RbBi2Br7 (space group P-1) / r2SCAN shifted to the HSE06 gap with spin–orbit coupling / refractive index at 589 nm in a direction 23° from the a axis: 2.37 / refractive index at 589 nm at 28° to the c axis: 2.40 / n(589 nm) at 27° from the b axis: 2.43
Au1 Ca8 P5 (space group I-4) / r2SCAN shifted to the HSE06 gap / ordinary refractive index at 589 nm: 3.85 / RI at 589 nm (along c): 3.93
Be1 Ca2 N2 (space group I4/mmm) / r2SCAN shifted to the HSE06 gap / ordinary refractive index at 589 nm: 2.24 / RI at 589 nm (along c): 2.54
Ag1 Co2 F8 Mg1 (space group Amm2) / r2SCAN+U shifted to the HSE06 gap / n_a(589 nm): 1.48 / index of refraction along b at a wavelength of 589 nm: 0.90 / RI at 589 nm (along c): 1.42
grumiplucite (Bi2HgS4) / r2SCAN shifted to the HSE06 gap with spin–orbit coupling / RI at 589 nm (along c): 3.85 / refractive index along a* (λ = 589 nm): 4.23 / index of refraction along b at a wavelength of 589 nm: 4.48
CH3LiO3 (space group Pna21) / r2SCAN+rVV10 shifted to the HSE06 gap / n_a(589 nm): 1.53 / index of refraction along b at a wavelength of 589 nm: 1.39 / RI at 589 nm (along c): 1.58
Rb2NaGaI4 (space group P2/m) / r2SCAN+rVV10 shifted to the HSE06 gap / 589 nm index of refraction with vibration direction nearly normal to (001): 1.99 / index of refraction along b at a wavelength of 589 nm: 2.02 / refractive index at 589 nm in a direction 4° from the a axis: 2.02
B2 O6 Sr2 Zn1 (space group C2/m) / r2SCAN shifted to the HSE06 gap / refractive index at 589 nm at 10° to the c axis: 1.73 / index of refraction along b at a wavelength of 589 nm: 1.78 / refractive index at 589 nm in a direction 17° from the a axis: 1.79
Hg3O2(SO4) (space group P3121) / r2SCAN+rVV10 shifted to the HSE06 gap / ordinary refractive index at 589 nm: 2.11 / RI at 589 nm (along c): 1.97
Ba2 Cl6 Mn1 (space group P2_1/c) / r2SCAN+U+rVV10 shifted to the HSE06 gap / refractive index at 589 nm in a direction 18° from the a axis: 1.78 / refractive index at 589 nm at 51° to the c axis: 1.80 / index of refraction along b at a wavelength of 589 nm: 1.80
Li3 O6 Rh1 Tl2 (space group C2/m) / r2SCAN shifted to the HSE06 gap / refractive index n for 589 nm light polarised normal to (001): 2.29 / n_a(589 nm): 3.04 / index of refraction along b at a wavelength of 589 nm: 3.24
C2H8Co3O10S2 (space group P2_1/c) / r2SCAN+rVV10 shifted to the HSE06 gap / refractive index at 589 nm in a direction 6° from the a axis: 1.66 / index of refraction along b at a wavelength of 589 nm: 1.70 / 589 nm index of refraction with vibration direction nearly normal to (001): 1.71
B3 Ca4 K1 O9 (space group Ama2) / r2SCAN shifted to the HSE06 gap / n_a(589 nm): 1.71 / index of refraction along b at a wavelength of 589 nm: 1.71 / RI at 589 nm (along c): 1.75
Tl3La2YS6 (space group C2/m) / r2SCAN+rVV10 shifted to the HSE06 gap / n_a(589 nm): 2.69 / index of refraction along b at a wavelength of 589 nm: 2.70 / refractive index n for 589 nm light polarised normal to (001): 2.73
C12H28Br12Cu6N4Pb (space group R-3) / r2SCAN+rVV10 shifted to the HSE06 gap / ordinary refractive index at 589 nm: 1.93 / RI at 589 nm (along c): 1.96
B2 Ba2 O6 Zn1 (space group R-3m) / r2SCAN shifted to the HSE06 gap / ordinary refractive index at 589 nm: 1.87 / RI at 589 nm (along c): 1.78
Bi1 Se6 Tl3 Tm2 (space group C2/m) / r2SCAN+rVV10 shifted to the HSE06 gap / index of refraction along b at a wavelength of 589 nm: 3.58 / n(589 nm) nearly ⊥ bc: 3.63 / refractive index at 589 nm at 10° to the c axis: 3.78
H2 O5 Pa2 (space group Cmmm) / r2SCAN shifted to the HSE06 gap with spin–orbit coupling / n_a(589 nm): 1.90 / index of refraction along b at a wavelength of 589 nm: 2.04 / RI at 589 nm (along c): 2.07
Ce1 La1 Na2 O12 Ti4 (space group C2) / r2SCAN+U shifted to the HSE06 gap / n(589 nm) nearly ⊥ bc: 2.35 / refractive index at 589 nm at 4° to the c axis: 2.36 / index of refraction along b at a wavelength of 589 nm: 2.36
calcium metaniobate (space group P-31m) / r2SCAN shifted to the HSE06 gap / ordinary refractive index at 589 nm: 2.20 / RI at 589 nm (along c): 2.00 [experiment: CaNb2O6 (Pbcn): refractive index = 2.19 (along c, immersion in S-Se melts)]
Cs2 Na1 Sb2 Tl1 (space group Ibam) / r2SCAN shifted to the HSE06 gap with spin–orbit coupling / n_a(589 nm): 2.83 / index of refraction along b at a wavelength of 589 nm: 3.04 / RI at 589 nm (along c): 3.63
La1 O12 Ti4 Y3 (space group Pm) / r2SCAN+U shifted to the HSE06 gap / index of refraction along b at a wavelength of 589 nm: 2.33 / refractive index at 589 nm in a direction 42° from the a axis: 2.50 / refractive index at 589 nm at 42° to the c axis: 2.59
CeIn2GaI6 (space group R3) / r2SCAN+U shifted to the HSE06 gap / ordinary refractive index at 589 nm: 2.20 / RI at 589 nm (along c): 2.16
caesium tetrachloroferrate(III) (space group Pnma) / r2SCAN+U+rVV10 shifted to the HSE06 gap / n_a(589 nm): 1.79 / index of refraction along b at a wavelength of 589 nm: 1.77 / RI at 589 nm (along c): 1.78
MnTa2O6 (space group Pbcn) / r2SCAN+U shifted to the HSE06 gap / n_a(589 nm): 2.20 / index of refraction along b at a wavelength of 589 nm: 2.15 / RI at 589 nm (along c): 2.20
O11 P3 V2 (space group P-1) / r2SCAN+U shifted to the HSE06 gap / refractive index at 589 nm at 30° to the c axis: 0.84 / refractive index at 589 nm in a direction 24° from the a axis: 1.47 / n(589 nm) at 43° from the b axis: 1.68
F3 O3 Te1 Tl3 (space group R3m) / r2SCAN shifted to the HSE06 gap / ordinary refractive index at 589 nm: 2.02 / RI at 589 nm (along c): 1.98
SrPdO3 (space group Cmcm) / r2SCAN shifted to the HSE06 gap / n_a(589 nm): 3.02 / index of refraction along b at a wavelength of 589 nm: 2.66 / RI at 589 nm (along c): 3.29
F12 Fe1 Ta2 (space group P-1) / r2SCAN+U+rVV10 shifted to the HSE06 gap / refractive index at 589 nm at 34° to the c axis: 1.58 / refractive index at 589 nm in a direction 28° from the a axis: 1.60 / n(589 nm) at 14° from the b axis: 1.61
K2 Li2 Np1 Se4 (space group C2/m) / r2SCAN+rVV10 shifted to the HSE06 gap / refractive index at 589 nm at 8° to the c axis: 2.27 / n(589 nm) at 26° from the b axis: 2.44 / refractive index at 589 nm in a direction 29° from the a axis: 2.44
C3H9NO3S (space group P2_12_12_1) / r2SCAN+rVV10 shifted to the HSE06 gap / n_a(589 nm): 1.59 / index of refraction along b at a wavelength of 589 nm: 1.60 / RI at 589 nm (along c): 1.61
F5 Rb2 V1 (space group P4/mmm) / r2SCAN+U shifted to the HSE06 gap / ordinary refractive index at 589 nm: 1.45 / RI at 589 nm (along c): 1.42